TbIrSi (Pnma): theory against experiment

### Volume
| source | value | notes |
|---|---|---|
| r2SCAN | 17.96 Å³/atom | calculated |
| PBEsol | 17.59 Å³/atom | calculated |
| measured | 17.88 Å³/atom | diffraction |